Simulation summary

ZnCr2O4 [Fd-3m] by r²SCAN → volume 10.3 Å3/atom [measured: volume 10.32 Å³/atom (298 K, diffraction)]
tetragonal Ta<sub>2</sub>Te [P4/nmm] by r²SCAN+rVV10 → volume 21.5 Å3/atom
Cu2Cd Laves phase [P63/mmc] by r²SCAN → volume 14.3 Å3/atom
tetragonal Ca<sub>2</sub>Pt<sub>7</sub>InP<sub>3</sub> [I-4m2] by r²SCAN → volume 17.1 Å3/atom
orthorhombic Rh<sub>5</sub>Al<sub>2</sub>As [Pbam] by r²SCAN → volume 13.7 Å3/atom
Cu3Ag [P4/nmm], no spin by r²SCAN → volume 12.9 Å3/atom
trigonal BiIn<sub>2</sub>Te<sub>3</sub> [P-3m1] by r²SCAN+rVV10 → volume 31.4 Å3/atom
hexagonal Li<sub>4</sub>GaGe [P6/mmm] by r²SCAN → volume 14.8 Å3/atom
orthorhombic CoGa<sub>7</sub>Mo<sub>8</sub>O<sub>32</sub> [Fmm2] by r²SCAN+U → volume 10.5 Å3/atom
β-Lu<sub>2</sub>Si<sub>2</sub>O<sub>7</sub> by r²SCAN → volume 12.6 Å3/atom [measured: volume 12.51 Å³/atom (293 K, diffraction)]
monoclinic TiTa<sub>3</sub>Nb<sub>6</sub> [P2<sub>1</sub>/m] by r²SCAN → volume 17.9 Å3/atom
trigonal ordered Cs<sub>0.5</sub>Na<sub>2.5</sub>As [P3m1] by r²SCAN+rVV10 → volume 29.9 Å3/atom
Y2Co2Al [Immm] by r²SCAN → volume 19.1 Å3/atom
rhombohedral As<sub>4</sub>Se<sub>3</sub> [R-3m] by r²SCAN+rVV10 → volume 22.9 Å3/atom
tetragonal FeNi<sub>7</sub> [P4/mmm] by r²SCAN → volume 10.7 Å3/atom
orthorhombic SrCu<sub>2</sub>GeSe<sub>4</sub> [Ama2] by HSE06 → volume 24.2 Å3/atom
rhombohedral ordered Hf<sub>0.5</sub>Ti<sub>0.5</sub>N [R-3m] by r²SCAN → volume 10.6 Å3/atom
cubic Al<sub>8</sub>As<sub>7</sub>N [F-43m] by r²SCAN → volume 20.9 Å3/atom
Ca8Mg8GeO4(AsO4)7F8 [C2] by r²SCANh → volume 12.1 Å3/atom
thortveitite-type In2Ge2O7 [C2/m] by r²SCAN → volume 13.0 Å3/atom [measured: volume 12.73 Å³/atom (300 K, diffraction)]
tetragonal Ag<sub>2</sub>BeSnS<sub>4</sub> [I-42m] by r²SCAN+rVV10 → volume 20.9 Å3/atom
hexagonal CaZn<sub>2</sub> [P6<sub>3</sub>/mmc] by r²SCAN → volume 19.5 Å3/atom
orthorhombic SrPd<sub>2</sub>Zn<sub>3</sub> [Cmcm] by r²SCAN → volume 19.0 Å3/atom
hexagonal LuGaO<sub>3</sub> [P6<sub>3</sub>cm] by r²SCAN+rVV10 → volume 11.8 Å3/atom
monoclinic DyTaO<sub>4</sub> [C2/c] by r²SCAN → volume 12.2 Å3/atom [measured: DyTaO4 (P2/c): volume 12.36 Å³/atom (diffraction)]
Bi2Si3O9 [P63/m] by HSE06 → volume 14.1 Å3/atom
Cs12Pb11SiBr24Cl12 [P1] by r²SCAN → volume 37.5 Å3/atom
orthorhombic Y<sub>3</sub>Fe<sub>2</sub>Si<sub>3</sub> [Cmcm] by r²SCAN → volume 18.9 Å3/atom
trigonal BaTa<sub>2</sub>O<sub>6</sub> [P-31m] by r²SCANh → volume 15.6 Å3/atom
rhombohedral MgSn(BO<sub>3</sub>)<sub>2</sub> [R-3] by HSE06 → volume 9.6 Å3/atom [measured: volume 9.55 Å³/atom (diffraction)]
trigonal PrIrCl [P-3m1] by r²SCAN+rVV10 → volume 26.3 Å3/atom
Ba16Zr12Ti3GeO48 [Fm-3m] by r²SCANh → volume 14.2 Å3/atom